Crystal, Space group, Case, Functional, Remark, Result, experimental value
(010) Pd4Ni2Si3 surface, Amm2, slab thickness = 15.9 Å, r2SCAN meta-GGA, -, electron work function 4.71 eV, -
(010) W2Si3Ge surface, Amm2, slab thickness = 4.6 Å, DFT (PBE), doubtful: it includes the strain energy of another functional's geometry, E_surf 2.01 J/m^2, -
BiSbS3, Cm, -, DFT-LDA, -, electron effective mass m* 0.24 m₀, -
(100) PtPdGeSi surface, Pmn21, slab thickness = 7.2 Å, DFT (PBEsol), -, electron work function 4.75 eV, -
In3GaAs4, P-43m, -, DFT (PBE), -, lattice parameter a 6.073 angstrom, -
NbMoWReS8, Pmm2, -, r2SCAN+D3(BJ), -, atomic volume 17.9 Å^3/atom, -
ZrTiN2Cl2, Pmm2, "free-standing 2D crystal, number of layers: 1", PBE+D3(BJ), doubtful, ionization energy 6.24 eV, -
(0001) Fe3Ni2 surface, R-3m, slab thickness = 12.1 Å, r2SCAN meta-GGA, -, electron work function 3.64 eV, -
ferroelectric LiNbO3, -, -, PBE0, -, computed bandgap 5.73 eV, band gap = 3.97 eV (optical absorption edge)
(10-11) Al surface, R-3m, slab thickness = 17.5 Å, WC, doubtful: it includes the strain energy of another functional's geometry, E_surf 0.74 J/m^2, "Al (Fm-3m): mean surface energy = 1.1 J/m² (300 K, approximate)"
C54 TiGe2, Fddd, "(001) surface, 4.4 Å film", DFT (PBE), -, E_surf 1.33 J/m^2, -
NbTa, Cmmm, -, DFT (PBEsol), -, atomic volume 17.6 Å^3/atom, -
epsilon-TaN, P-62m, -, DFT (PBE), -, lattice parameter a 5.232 angstrom; c 2.922 angstrom; ρ_calc 14.02 g/cm^3; average distance from each atom to its closest neighbor 2.094 angstrom; shortest interatomic distance 2.053 angstrom, "a = 5.185, c = 2.908 Å (ε, hexagonal, powder, Debye-Scherrer X-ray diffraction), density = 13800 kg/m³ (ε, hexagonal)"
WMoS2Se2, Cm, -, r2SCAN+D3(BJ), -, harmonic mean of the directional hole effective masses 0.774 m₀, -
beta-Ge3N4, P63/m, "(0001) surface, 6.2 Å film", DFT (PBE), -, E_surf 1.86 J/m^2, -
(110) Ni2Si surface, Fm-3m, slab thickness = 9.4 Å, DFT (PBE), -, E_surf 1.55 J/m^2, -
(110) zincblende CdO surface, -, slab thickness = 7.1 Å, DFT-LDA, -, conduction band minimum below the vacuum level 5.50 eV, -
SiSn, P3m1, "Bi replacing Sn (next to 4 Sn), 1 out of 12", DFT-LDA, -, density of electronic states g(E) within roughly 0.4 eV on either side of the Fermi level 0.193 states/eV per atom, -
willemite-II Si3N4, I-43d, "O replacing N, 1 out of 16", DFT (PBE), doubtful, net magnetic moment of the simulation cell (spin only) 0.252 Bohr magnetons; largest local magnetic moment (spin contribution) 0.059 Bohr magnetons, -
TiWMoC2, R3m, -, r2SCAN meta-GGA, -, lattice parameter a 3.024 angstrom; c 22.12 angstrom, -
Mn2FeSSe2, P3m1, -, TPSS, -, density of electronic states g(E) within roughly 0.4 eV on either side of the Fermi level 0.619 states/eV per atom; spin polarization around the Fermi energy 2.45 %; largest local magnetic moment (spin contribution) 3.955 Bohr magnetons, -
(11-20) Zn4S3Se surface, P3m1, slab thickness = 9.6 Å, DFT (PBEsol), -, average distance from each atom to its closest neighbor 2.293 angstrom; slab thickness between the outermost nuclei 8.386 angstrom; shortest interatomic distance 2.232 angstrom, -
MgFeF4, -, "(100) film, about 10 Å thick ({110} on the underlying tetragonal axes), with Br for the outermost F", revPBE, -, density of electronic states g(E) within roughly 0.2 eV on either side of the Fermi level 0.558 states/eV per atom; spin polarization around the Fermi energy -88.15 %; largest local magnetic moment (spin contribution) 3.620 Bohr magnetons, -
GaAl5Sb5As, Pmm2, -, r2SCAN meta-GGA, -, electron effective mass m* 0.17 m₀, -